DFT results

According to DFT-HSE06, FeCo3Ni2 (space group P3m1) (remark: doubtful: it includes the strain energy of another functional's geometry) has a formation energy of -0.02 eV per atom.
According to DFT-HSE06, Sc6O4N (space group C2, monoclinic) has a volume of 12.1 Å³ per atom.
At the N12 level, Sc2CrF8 (space group C2/m) (remark: doubtful) shows a hole mass (harmonic mean over directions) of 4.306 m_e.
According to vdW-DF2, MoPt (space group Pmma) has a volume of 16.7 Å³ per atom.
According to DFT-HSE06, a (10-10)-oriented Fe2PtNi surface (space group R-3m, rhombohedral) (6.8 Å thick film) has a net magnetic moment of 1.90 μB per atom.
At the DFT-HSE06 level, the point defect Bi(Se) in BaYAgSSe2 (space group Cmcm, orthorhombic) (1 of 12 replaced) shows a calculated gap between filled and empty levels of 0.000 eV, a net spin moment of the cell of 1 μB and a largest spin moment on one atom of 0.283 μB.
At the rVV10 level, a nanosheet of InSbSe3 (space group P3m1, trigonal) (1-layer slab) (remark: doubtful) shows an electron affinity of 4.89 eV.
According to HISS, the (110) surface of ScAu2Zn (space group Fm-3m) (4.6 Å film) (remark: doubtful: it includes the strain energy of another functional's geometry) has a surface energy of 1.10 J/m².
According to PBEsol+D3(BJ), the point defect Ga(Cu) in stannite Cu2ZnSnSe4 (1 of 10 replaced) (remark: doubtful: it includes the strain energy of another functional's geometry) has a substitution energy of 0.21 eV.
According to PET-OMat-S (machine-learned potential), BaEu3H4Cl4 (space group I4mm, tetragonal) has a transverse speed of sound in a polycrystal of 1.917 km/s and an elastic Debye temperature of 233.7 K.
According to HSE06+D3(BJ), CuAlSe2 (space group C2) has a calculated band gap of 2.03 eV. As measured, CuAlSe2 (I-42d) has a band gap of 2.61 eV (diffuse reflectance).
According to HISS, C substituting for N (site 3 of 3) in Hf2MoN3 (space group P-6m2) (1 in 24) has a density of states within about 0.4 eV of the Fermi level of 0.353 states/eV per atom.
According to SevenNet-l3i5+D3(BJ) (machine-learned potential), Sn3Si2GeN8 (space group Cm, monoclinic) has a formation energy of -0.23 eV per atom.
At the DFT (LDA) level, the (11-20) surface of CsScCdCl6 (space group P312) (6.7 Å film) shows an electron affinity of 4.15 eV.
According to DFT-PBEsol, the point defect Mn(Ni) in WNiAl2 (space group Fm-3m, cubic) (12.5% Mn-doped) has a density of states within about 0.4 eV of the Fermi level of 0.804 states/eV per atom, a spin polarisation near the Fermi level of -1.50 % and a largest spin moment on one atom of 2.729 μB.
According to PBE0-1/3, a neutral N vacancy in Al2NP (space group Pmn21) (32-atom cell) has a calculated widest gap near the Fermi level of 1.468 eV, a calculated gap between filled and empty levels of 1.468 eV, a net spin moment of the cell of 1 μB and a largest spin moment on one atom of 0.059 μB.
According to DFT (LDA), the point defect Sb(P) (site 2 of 2) in IrP2 (space group P2_1/c, monoclinic) (12.5% Sb-doped) has a calculated widest gap near the Fermi level of 0.450 eV and a calculated gap between filled and empty levels of 0.450 eV. Measurements on undoped IrP2 (P21/c) find an optical gap of 1.1 eV (298 K).
According to DFT-r2SCAN, ordered Sr0.5Ca0.5Sn3 (space group R-3m, rhombohedral) has a density of states within about 0.4 eV of the Fermi level of 0.407 states/eV per atom.
At the DFT-PBEsol level, the point defect Ge(Sn) in A15 V3Sn (1 of 8 replaced) shows a density of states within about 0.4 eV of the Fermi level of 1.311 states/eV per atom.
At the DFT-HSE06 level, YZn2Ga2 (space group P4/nmm, tetragonal) (remark: doubtful: it includes the strain energy of another functional's geometry) shows a formation energy of -0.48 eV per atom.
At the DFT-PBEsol level, a (11-20)-oriented CsAuF6 surface (space group R-3, rhombohedral) (8.0 Å thick film) shows an ionization potential of 8.75 eV.
According to DFT (LDA), Ti2AlC (space group R3m) has a density of states within about 0.2 eV of the Fermi level of 0.362 states/eV per atom and a mean Fermi velocity of 4.040 10⁵ m/s.
At the DFT-r2SCAN level, the (10-10) surface of Sc2Rh4ZnSn (space group R-3m) (6.4 Å film) shows a mean distance to the nearest neighbour of 2.578 Å, a distance between the film's outermost nuclei of 5.309 Å and a shortest distance between two atoms of 2.440 Å.
At the DFT-r2SCAN level, NbW4S8Se2 (space group Cm, monoclinic) shows a density of states within about 0.4 eV of the Fermi level of 0.237 states/eV per atom.
At the DFT-r2SCAN level, a (010)-oriented Cs2CdAsH surface (space group P2_1/m, monoclinic) (6.7 Å thick film) shows a surface energy of 0.32 J/m².
At the DFT-HSE06 level, the point defect Hg(Cd) in Mg2CdSe2Te (space group Cm, monoclinic) (1 of 6 replaced) shows a calculated widest gap near the Fermi level of 2.626 eV and a calculated gap between filled and empty levels of 2.626 eV.
At the DFT-r2SCAN level, BaYCuNiO5 (space group P4mm) shows a density of states within about 0.4 eV of the Fermi level of 0.365 states/eV per atom.
At the optPBE-vdW level, the point defect B(N) (site 1 of 2) in Ti8CN3 (space group P-4m2, tetragonal) (1 of 6 replaced) shows a density of states within about 0.4 eV of the Fermi level of 0.660 states/eV per atom.
At the r2SCAN+rVV10 level, the point defect Au(Rh) in C15 LaRh2 (space group Fd-3m, cubic) (1 of 16 replaced) (remark: doubtful: the average over energy may be far from the value at the Fermi level itself, and can even change the other way) shows a density of states within about 0.4 eV of the Fermi level of 0.552 states/eV per atom.
According to DFT-PBEsol, a neutral Cr-on-Ti antisite in TiCrIr6 (space group P4/mmm) (32-atom cell, from the pure elements) has a formation energy of 2.05 eV.
According to HLE16, FePO4 (space group P-1, triclinic) has a largest spin moment on one atom of 4.028 μB. When FePO4 (Pnma) is measured, the ordered moment is 4.15 μB (for Fe, at 2 K, by neutron diffraction, on a powder).
At the DFT-HSE06 level, a (010)-oriented FePd5 surface (space group Cmmm, orthorhombic) (17.2 Å thick film) shows a net magnetic moment of 0.86 μB per atom.